Calculated properties

At the revPBE level, a (010) slab of ZrO₂ (roughly 8 Å in thickness, outermost Zr sites occupied by Hf) shows an electron affinity of 1.75 eV.

Measurements on the (100) surface of Ga2O3 (C2/m) find an electron affinity of 4 eV (single crystal, (100) face, photoemission spectroscopy). At the RPBE level, the beta-Ga₂O₃ (1 0 0) surface (C2/m) (film thickness 6.0 Å) shows an electron affinity of 4.74 eV.

Experiment gives TiO2 (rutile, P42/mnm) an electron affinity of 4 eV (single crystal, vacuum-reduced n-type, derived using Au work function 4.9 eV, Au Schottky barrier height). At the revPBE level, the rutile TiO₂ (1 0 0) surface (P4₂/mnm) (film thickness 4.6 Å) shows an electron affinity of 4.58 eV.

According to LDA, a sheet of BiSbTe2Se (R3m) (3 layers) (remark: doubtful) has an electron affinity of 5.40 eV.

At the AM05 level, the Cd₂SSe (112̄0) surface (R3m) (film thickness 6.3 Å) shows an electron affinity of 3.93 eV.

According to PBE, the CsCNO (1 0 0) surface (Pnma) (film thickness 7.8 Å) has an electron affinity of 0.67 eV.

According to LDA, a freestanding sheet of Ge₂SbBiS₅ (P3m1) (thickness of 2 layers) (remark: doubtful) has an electron affinity of 5.19 eV.

At the PBEsol level, the GaAl₃PSb₃ (0 1 0) surface (Cm) (film thickness 8.5 Å) shows an electron affinity of 4.24 eV.

According to PBE, the antifluorite Li₂Te (1 1 1) surface (film thickness 11.3 Å) has an electron affinity of 1.72 eV.

At the PBEsol level, the GaAlPSb (112̄0) surface (P3m1) (film thickness 4.1 Å) shows an electron affinity of 3.93 eV.

According to PBE, the quartz-type GeO₂ (0001) surface (film thickness 9.5 Å) has an electron affinity of 4.59 eV.

At the PBEsol level, the SnGeSeTe (1 1 0) surface (P4mm) (film thickness 5.9 Å) shows an electron affinity of 3.44 eV.

According to PBE+D3(BJ), a freestanding sheet of Sb₄S₃Te₃ (Cm) (thickness of 3 layers) (remark: doubtful) has an electron affinity of 5.58 eV.

According to r2SCAN, the LiC (1 0 0) surface (Immm) (film thickness 10.9 Å) has an electron affinity of 2.60 eV.

At the PBE level, the SnSiO₄ (1 1 0) surface (I4₁/amd) (film thickness 7.0 Å) shows an electron affinity of 6.15 eV.

According to HSE06@PBE, the wurtzite MgTe (112̄0) surface (P6₃mc) (film thickness 16.0 Å) has an electron affinity of 2.94 eV.

According to rev-vdW-DF2, a freestanding sheet of In₂ClBr (Amm2) (thickness of 3 layers) (remark: doubtful) has an electron affinity of 3.36 eV.

At the r2SCAN level, the Ge₃SSeTe (0 1 0) surface (Cm) (film thickness 10.0 Å) shows an electron affinity of 4.28 eV.

At the PBE level, the MgZn₃O₄ (112̄0) surface (P3m1) (film thickness 8.1 Å) shows an electron affinity of 4.19 eV.

At the HSE06 level, the (11-20) surface of Li4SSe (R-3m) (6.2 Å film) shows an electron affinity of 2.04 eV.

Experimentally, InSe (layered, R3m) has an electron affinity of 4.45 eV (few layers). At the PBE+D3 level, a freestanding sheet of monoclinic InSe (thickness of 4 layers) shows an electron affinity of 4.08 eV.

In experiments on PdSe2 (Pbca), the electron affinity is 4.35 eV (nanostructure, 10.5 nm thick nanosheet). According to r2SCAN, the pyrite PdSe₂ (1 1 0) surface (film thickness 4.5 Å) has an electron affinity of 5.14 eV.

According to PBEsol, the Na₂Li₂TeSe (112̄0) surface (R3m) (film thickness 11.8 Å) has an electron affinity of 2.36 eV.

According to PBE, the Sc₄InN₅ (1 0 0) surface (I4/m) (film thickness 14.4 Å) has an electron affinity of 2.76 eV.